compound	space group	case	experiment	theory	volume per atom [Å³ per atom]
tetragonal PrFeCo$_3$Si$_4$	I4/mmm	-	-	r2SCAN	13.2
orthorhombic V$_3$GaN	Cmcm	no spin	-	r2SCAN	11.8
orthorhombic KMnFeSe$_3$	C222$_1$	-	-	r2SCAN	27.1
rhombohedral Sr$_3$TeO$_6$	R$\bar{3}$	-	Sr3TeO6 (P-1): volume 14.36 Å³/atom (296 K, diffraction)	PBE	15.5
junitoite (CaZn$_2$Si$_2$O$_7$·H$_2$O)	-	-	volume 11.27 Å³/atom (293 K, diffraction)	r²SCAN+rVV10	11.1
orthorhombic Nb$_3$B$_2$C	Cmmm	-	-	r2SCAN	11.6
rhombohedral Sc$_2$CrBe$_3$	R$\bar{3}$m	no spin	-	r2SCAN	13.4
NaYBeF6	P-6	-	-	r2SCAN	12.1